Computed values

LDA run on Pt7Pd2 (P-31m) (remark: doubtful: it includes the strain energy of another functional's geometry) finished: ΔH_f = -0.01 eV/atom
r²SCAN run on Ti4Ru3Cu (#47), tantalum incorporated on the titanium sublattice (next to 4 Cu and 4 Ru), 1 in 16 finished: substitution energy E_sub = 0.51 eV
WC run on CaY2Se4 (#74) (remark: doubtful: it includes the strain energy of another functional's geometry) finished: ΔH_f = -1.94 eV/atom
HSE12 run on TiMoAl4 (#74), (110) facet, 8.2 Å film finished: magnetization M = 0.13 Bohr magnetons per atom
r²SCAN run on Cs2SnHgBr6 (#225), neutral interstitial tin, 40-atom cell, from the pure elements (remark: doubtful) finished: E_f = 1.71 eV
SOGGA run on EuCrO4 (I41/amd) finished: largest on-site spin moment = 6.300 μ_B
r²SCAN run on Ca3Ir2Si4 (#12), neutral antisite iridium on the calcium sublattice (15-fold site), 27-atom cell finished: DOS within ~0.4 eV of E_F = 0.365 states/eV per atom
LDA run on IrRh2Pt (#123) finished: DOS within ~0.2 eV of E_F = 1.090 states/eV per atom, avg. Fermi velocity v_F = 4.679 10⁵ m/s
r²SCAN run on Hf4AuZnN2 (#187), (11-20) facet, 8.0 Å film finished: work function Φ = 3.33 eV
MACE-MPA-0 (machine-learned potential) run on In2GaBAs4 (#25), neutral antisite gallium on the boron sublattice, 32-atom cell, from the pure elements finished: E_f = -1.70 eV
HSE run on RbAgC2 (#123), (110) facet, 12.6 Å film finished: surface formation energy = 0.13 J m-2
HSE run on Fr2MgS2 (#72), neutral interstitial magnesium, 30-atom cell finished: calculated widest DOS gap near the Fermi level E_F = 1.721 eV, calculated electronic gap between occupied and empty levels = 1.514 eV
GGA-PBEsol run on Fe7Co (#187), (11-20) facet, 3.6 Å film (remark: doubtful: the cells may differ in a second way, such as a distortion that only some of them made, so their differences needn't come from the stated change) finished: surface formation energy = 3.02 J m-2
r²SCAN run on Al3NP2 (#186), neutral antisite aluminum on the phosphorus sublattice (site 1 of 2), 48-atom cell, from the pure elements (remark: doubtful) finished: E_f = 4.14 eV
r2SCAN+SOC run on Zr5Si4 (#193), indium incorporated on the silicon sublattice (13-fold site), 1 in 16 (remark: doubtful: it includes the strain energy of another functional's geometry) finished: substitution energy E_sub = 1.17 eV
MS-B86bl run on Pb4SnSSe4 (#87) (remark: doubtful: it includes the strain energy of another functional's geometry) finished: ΔH_f = -0.43 eV/atom
r²SCAN run on La6SbTe3S2 (#12), (010) facet, 19.6 Å film finished: mean NN distance = 3.043 angstrom, distance between the top and bottom atomic planes of the slab = 18.01 angstrom, min. internuclear distance = 2.908 angstrom
MACE-MPA-0 (machine-learned potential) run on TiRuIrAl (F-43m), (110) surface, 10.7 Å film finished: surface formation energy = 2.38 J m-2
GGA-PBEsol run on Ca2PdCuAl4 (#38), neutral missing palladium atom, 32-atom cell finished: DOS within ~0.4 eV of E_F = 0.400 states/eV per atom
LDA run on Zr6N2O (#58), (001) facet, 9.7 Å film finished: DOS within ~0.2 eV of E_F = 0.728 states/eV per atom
GGA-PBEsol run on Ni3Sn7 (#229), neutral antisite tin on the nickel sublattice, 40-atom cell, Sn-rich finished: E_f = 1.28 eV
OFR2 run on Au5ZnSb (#123) finished: DOS within ~0.4 eV of E_F = 0.392 states/eV per atom
DD-PBE0 run on hexagonal LiO, germanium incorporated on the oxygen sublattice, 1 in 16 finished: calculated widest DOS gap near the Fermi level E_F = 3.487 eV, calculated electronic gap between occupied and empty levels = 0.000 eV, total magnetization of the cell = 2 μ_B, largest on-site spin moment = 0.267 μ_B [experiment: undoped LiO (P63/mmc): optical gap 3.0 eV (powder, 295 K, UV/Vis diffuse reflectance)]
PET-OMAD-S (machine-learned potential) run on LaAuAl5Ga (#99) finished: compression modulus = 78 GPa
HSE run on Y8RuCu2 (C2/m), (110) surface, 9.6 Å film (remark: doubtful: it includes the strain energy of another functional's geometry) finished: surface formation energy = 1.10 J m-2
HSE run on BaPdAg2Ga4 (R-3m) finished: calculated VBM–CBM gap = 0.00 eV
GGA-PBEsol run on MgBeSi2As4 (I-4), neutral Mg-on-Be antisite, 64-atom cell, from the pure elements finished: E_f = -0.42 eV
GGA-PBEsol run on Mn2CoPtNi8 (#10) finished: ΔH_f = -0.04 eV/atom
GGA-PBEsol run on Ta4Cr7Mo (#35), close pair finished: DOS within ~0.4 eV of E_F = 1.048 states/eV per atom, pair interaction energy (negative = attractive) = -0.015 eV
vdW-DF-cx run on Sn3Ge2S2Se8 (#164), bismuth incorporated on the sulfur sublattice, 1 in 6 (remark: doubtful: it includes the strain energy of another functional's geometry) finished: substitution energy E_sub = 1.91 eV
r²SCAN run on Sr4RhPt (#15), (001) facet, 11.1 Å film finished: work function Φ = 2.62 eV
MACE-MPA-0 (machine-learned potential) run on LaPtNi2Pd2 (#65) finished: compression modulus = 130 GPa